Computed values

HSEsol gives Ba4TiRu3O12 (barium titanium ruthenium oxide) (#166) a largest spin moment on one atom of 1.233 μB. LDA predicts that Cl4 I2 K2 Mn1 (#139) has a largest spin moment on one atom of 2.886 μB. LDA predicts that a neutral cadmium-site vacancy (site 4 of 5) in Cd5 Hg1 Se1 Te5 (#156) (36 atoms/cell) has a largest spin moment on one atom of 0.000 μB. PBEsol gives a neutral He interstitial in Mn3Zn2Ga2 (C2/m) (28-atom cell) (remark: doubtful: the result may have an error that comes from the set-up or the analysis) a largest spin moment on one atom of 2.985 μB. HSE06 gives the (11-20) surface of KGeVCl6 (P312) (13.0 Å film) (remark: doubtful: the result may have an error that comes from the set-up or the analysis) a largest spin moment on one atom of 1.820 μB. PBEsol gives a (10-10)-oriented surface of CdCo2F6 (cadmium cobalt fluoride) (#162) (17.9 Å thick film) a largest spin moment on one atom of 2.626 μB. LDA gives Sr4MoAlO8 (strontium molybdenum aluminum oxide) (#65) (remark: doubtful: differences from other cells or methods may come from unequal k-meshes, smearings or other settings) a largest spin moment on one atom of 0.599 μB. PBEsol predicts that Mn1 O6 Sr1 Te1 (#149) has a largest spin moment on one atom of 2.491 μB. r2SCAN predicts that MnPdO4 (manganese palladium oxide) (#14) has a largest spin moment on one atom of 2.519 μB. r2SCAN predicts that CuHgF5 (copper mercury fluoride) (#2) has a largest spin moment on one atom of 1.056 μB. r2SCAN predicts that a neutral oxygen-site vacancy (site 1 of 3) in KGaCr2O8 (potassium gallium chromium oxide) (#12) (36 atoms/cell) (remark: doubtful: differences from other cells or methods may come from unequal k-meshes, smearings or other settings) has a largest spin moment on one atom of 1.401 μB. HSE06 predicts that the (110) surface of TiAu2Cu (P4/mmm) (4.2 Å film) (remark: doubtful) has a largest spin moment on one atom of 1.233 μB. rVV10 gives MnPtSe4 (manganese platinum selenide) (#12) (remark: not the ground state; doubtful: the moment doesn't fit the electron count, so bands are partly filled on this k-mesh) a largest spin moment on one atom of 2.967 μB. mBEEF predicts that a (11-20)-oriented surface of RbCrSe2 (rubidium chromium selenide) (#166) (3.8 Å thick film) has a largest spin moment on one atom of 3.301 μB. r2SCAN gives the Ba1 Ge1 Ir1 O6(11-20) surface (#149) (7.7 Å thick film) (remark: not the ground state; doubtful: differences from other cells or methods may come from unequal k-meshes, smearings or other settings) a largest spin moment on one atom of 1.214 μB. HSE06 gives the As1 Co1 O6 Sr1(11-20) surface (#149) (4.9 Å thick film) a largest spin moment on one atom of 1.225 μB. HSE06 predicts that a (100)-oriented surface of CaFeO3 (calcium iron oxide) (#62) (7.9 Å thick film) has a largest spin moment on one atom of 3.533 μB. r2SCAN gives Cs1 Cu2 Np2 Rb1 S6 (#38) a largest spin moment on one atom of 3.168 μB. r2SCAN gives a selenium substitutional on iodine (next to 2 Ga, 3 K and 1 Na) in K2NaGaI4 (potassium sodium gallium iodide) (#10) (6.25% Se-doped) (remark: doubtful: the cell's symmetry or starting geometry may have kept it from a lower structure) a largest spin moment on one atom of 0.197 μB. HISS predicts that a (001)-oriented surface of V2TiO5 (vanadium titanium oxide) (#63) (4.9 Å thick film) (remark: doubtful: the result may have an error that comes from the set-up or the analysis) has a largest spin moment on one atom of 1.491 μB. LDA+U gives tavorite-type FeSO4F (#15) (remark: not the ground state) a largest spin moment on one atom of 4.235 μB. Experiment gives it an ordered moment of 4.32 μB (for Fe, 2 K, neutron powder diffraction). AM05 predicts that a (001)-oriented surface of TiVO4 (titanium vanadium oxide) (#12) (6.2 Å thick film) has a largest spin moment on one atom of 0.869 μB. LDA+U predicts that Ba2IrNiO6 (barium iridium nickel oxide) (#225) (remark: doubtful: the moment doesn't fit the electron count, so bands are partly filled on this k-mesh) has a largest spin moment on one atom of 1.758 μB. HSE06 predicts that paramelaconite (Cu4O3) has a largest spin moment on one atom of 0.693 μB. Experimentally, it has an ordered moment of 0.46 μB (single crystal, for Cu, single-crystal neutron diffraction). PBEsol predicts that Cl1 Si31 (#160) (remark: doubtful) has a largest spin moment on one atom of 0.025 μB. rVV10 predicts that Ge3Bi11SeTe21 (P31m) has a largest spin moment on one atom of 0.199 μB. TASK predicts that a (0001) film of Ba2NiF6 (about 9 Å thick (on the ordered crystal's own axes), with Pb for the outermost Ba) has a largest spin moment on one atom of 1.752 μB. PBEsol+SOC predicts that the orthorhombic GdAlO3(100) surface (5.3 Å thick film) has a largest spin moment on one atom of 6.734 μB and a largest orbital moment on one atom, in size of 0.021 μB. LDA predicts that Li2MgRuO4 (lithium magnesium ruthenium oxide) (#10) (remark: doubtful: differences from other cells or methods may come from unequal k-meshes, smearings or other settings) has a largest spin moment on one atom of 1.371 μB. PBEsol predicts that a nitrogen substitutional on oxygen in SrZnO2 (strontium zinc oxide) (#166) (1 out of 14) (remark: doubtful: two programs disagree under PBEsol) has a largest spin moment on one atom of 0.278 μB. PBEsol predicts that a (100)-oriented surface of Mg2MnSe3 (magnesium manganese selenide) (#44) (6.3 Å thick film) (remark: not the ground state) has a largest spin moment on one atom of 4.245 μB. AM05 predicts that ilmenite-type NiTiO3 (remark: not the ground state) has a largest spin moment on one atom of 1.498 μB. Measurements on it find an ordered moment of 2.2 μB (trigonal, for Ni, 4.2 K).